## Pd4Al3Ga3 (space group #7)
GGA-PBEsol results
formation energy: -0.67 eV per atom

## LuSiO (space group R-3m)
SevenNet-0 (machine-learned potential) results
formation energy: -2.21 eV per atom

## Ta3PbC (space group #63)
GGA-PBEsol results
formation energy: -0.14 eV per atom

## ZrFePd2 (space group #139)
HSE results
formation energy: -0.66 eV per atom

## InB3N2Sb2 (space group #25)
TM results
remark: doubtful: it includes the strain energy of another functional's geometry
formation energy: 0.91 eV per atom

## PbCrF4 (space group #12)
LAK results
remark: doubtful: it includes the strain energy of another functional's geometry
formation energy: -2.86 eV per atom

## LaYRe2CSi2 (space group Cm)
HSE results
formation energy: -0.65 eV per atom

## CAl4Cl6O (space group R3m)
r2SCAN+D3(BJ) results
formation energy: -1.06 eV per atom

## Pd3InSn2 (space group #187)
LAK results
remark: doubtful: it includes the strain energy of another functional's geometry
formation energy: -0.30 eV per atom

## RaAs2O6 (space group #162)
HSE results
formation energy: -1.81 eV per atom

## Sr5CaAl4 (space group P4/mmm)
r²SCAN results
formation energy: -0.09 eV per atom

## Li7Al (space group #2)
GGA-PBEsol results
formation energy: -0.05 eV per atom

## LiHF2 (space group R-3m)
N12 results
formation energy: -2.36 eV per atom
measured: formation enthalpy = -225.22 kcal/mol (298 K)

## IrCoNi4Al6 (space group #107)
OFR2 results
formation energy: -0.69 eV per atom

## UPtSb (space group #194)
GGA-PBEsol results
formation energy: -0.46 eV per atom

## Ta8Hg (space group I4/mmm)
PET-OMAD-S (machine-learned potential) results
formation energy: 0.06 eV per atom

## Co3AgAl4 (space group #229)
WC results
remark: doubtful: it includes the strain energy of another functional's geometry
formation energy: -0.37 eV per atom

## GaVO4 (space group #12)
GGA-PBEsol results
formation energy: -2.19 eV per atom

## PbAgAsS4 (space group #82)
r²SCAN results
formation energy: -0.21 eV per atom

## W8Re (space group I4/mmm)
HSE results
formation energy: 0.01 eV per atom

## Ti4Se7Te (space group #156)
optB88-vdW results
remark: doubtful: it includes the strain energy of another functional's geometry
formation energy: -1.12 eV per atom

## Cr2HgN (space group #59)
HSE results
remark: doubtful: it includes the strain energy of another functional's geometry
formation energy: 0.08 eV per atom

## PdIn (space group Pm-3m)
SCAN+rVV10 results
formation energy: -0.55 eV per atom
measured: formation enthalpy = -122.8 kJ/mol (powder, 320 K, liquid-tin solution calorimetry)

## KAg2BiCl6 (space group R-3)
PET-MAD-S 1.6 (machine-learned potential) results
formation energy: -1.19 eV per atom